Simulation summary

With GGA-PBE, we obtain for Al₂BiScO₆ (space group R3, no. 146) an E_f of -2.62 eV/atom.
Calculations on SiGe (space group P6̄m2, no. 187) (uniaxial strain ∥ [112̄0]: -1.6%) with PET-OMat-S (machine-learned potential) yield a lowest ω_opt(Γ) (< 0 if imaginary) of 51.85 cm⁻¹.
Calculations on Hf₂Si₂PI (space group P4mm, no. 99) with PET-OMAD-S (machine-learned potential) yield a lowest ω_opt(Γ) (< 0 if imaginary) of 72.25 cm⁻¹.
Calculations on Cs₂IBr (space group Fm3̄m, no. 225) with GGA-PBEsol yield a Poisson's ratio (Hill) of 0.287, a polycrystalline P-wave velocity of 2.236 km s⁻¹, a transverse sound velocity vt of the polycrystalline aggregate of 1.221 km s⁻¹ and a θD from the mean sound velocity of 116.2 K.
With PET-MAD-S 1.6 (machine-learned potential), we obtain for Sn2GeSi (space group P-4m2) (at 6 GPa) (remark: without LO-TO splitting) a top zone-centre optical mode of 369 cm⁻¹.
With PET-OMat-S (machine-learned potential), we obtain for Zr₂PbBaO₆ (space group Pmm2, no. 25) (-3.6% [100] uniaxial strain, lateral dimensions fixed) an E_strained − E_unstrained of 16.50 meV/atom and a uniaxial tensile stress (negative in compression) of -9.965 GPa.
Calculations on CuSiSb₂ (space group P4/mmm, no. 123) with GGA-PBE yield an average DOS within approximately ±0.2 eV of the Fermi level of 0.495 states/eV per atom.
Calculations on PtSnS₄ (space group P2/m, no. 10) with SevenNet-l3i5+D3(BJ) (machine-learned potential) yield a GH of 24.45 GPa, a Young's modulus (Voigt–Reuss–Hill average) of 61.66 GPa and a Poisson's ratio (Hill) of 0.261.
Calculations on HfMnRbF₇ (space group Cmcm, no. 63) with PBE+U yield a lattice constant a of 6.722 Å, a cell parameter along the b axis of 11.14 Å and a cell length c of 8.365 Å.
With GGA-PBEsol, we obtain for Sr2ScNbO6 (space group P4/mmm) (remark: doubtful) a me* of 0.42 m_0.
Calculations on Sn₂Li₂C₃ (space group R3m, no. 160) ((0001)-plane biaxial strain: +0.8%) with PBE+D3 yield an average DOS within approximately ±0.2 eV of the Fermi level of 0.338 states/eV per atom.
Calculations on cubic aluminium nitride (space group F4̄3m, no. 216) (uniaxial strain ∥ [111]: +1.6%) with MACE-MPA-0 (machine-learned potential) yield an E_strained − E_unstrained of 3.256 meV/atom and a uniaxial tensile stress (negative in compression) of 6.087 GPa.
Calculations on a two-dimensional crystal of MoS₂ (moly disulfide) with DFT-LDA yield an ionization energy of 6.04 eV.
With DFT-LDA, we obtain for L10 CuNi (uniaxial strain ∥ [110]: +0.5%) a lattice constant a of 2.443 Å, a cell length c of 3.501 Å, a ρ of 9.716 g/cm3, an average distance from each atom to its closest neighbor of 2.443 Å, a minimum first-shell coordination distance d_min of Ni of 2.443 Å and a longest Ni–neighbour distance in the first coordination sphere of 2.464 Å.
Calculations on Ti₂NiFeO₆ (space group R3, no. 146) with PBE+U yield a total magnetic moment per atom of 0.60 μB per atom.
With SevenNet-l3i5 (machine-learned potential), we obtain for ScInGaN3 (space group I4mm) an E_f of -0.52 eV/atom.
Calculations on Ag₂Se (disilver selenide) (space group P2₁2₁2₁, no. 19) ((001)-plane biaxial strain: -0.75%) with r²SCAN yield a lattice constant a of 4.416 Å, a cell parameter along the b axis of 7.015 Å, a cell length c of 7.776 Å, a ρ of 8.127 g/cm3, an average distance from each atom to its closest neighbor of 2.656 Å and a minimum first-shell coordination distance d_min of Ag of 2.646 Å. In experiments on Ag2Se (P212121), a = 4.333, b = 7.062, c = 7.764 Å (diffraction, on the paper's own axes). In experiments on unstrained Ag2Se (naumannite, P212121), the density is 8.24 g/cm³ (calculated from X-ray cell).
Calculations on a two-dimensional crystal of YSb₃Te₆ with BLYP (remark: doubtful) yield an ionization energy of 5.00 eV.
With HSE, we obtain for pre-perovskite lead(II) titanate (space group I4/m, no. 87) a calculated energy gap of 3.50 eV.
Calculations on GaMo₄CP₂ (space group P3̄m1, no. 164) with GGA-PBE yield an average DOS within approximately ±0.2 eV of the Fermi level of 0.670 states/eV per atom.
With r²SCAN, we obtain for Al₃ScLa₂O₉ (space group Cmmm, no. 65) (in the La₂YAl₃O₉ lattice) an average distance from each atom to its closest neighbor of 2.013 Å and a mean Sc-site bond distance (CN = 12) of 2.608 Å.
With r2SCAN+rVV10, we obtain for rock-salt ZrN (space group Fm-3m) a volume of 12.0 Å^3/atom. In the lab, it shows a volume of 11.99 Å³/atom (diffraction).
With WC, we obtain for sulvanite (VCu₃S₄) a mh* (harmonic average over directions) of 0.689 m_0.
Calculations on Zn2AsBr (space group R3m) with PBE+D3(BJ) yield a lowest ω_opt(Γ) (< 0 if imaginary) of 39.36 cm⁻¹.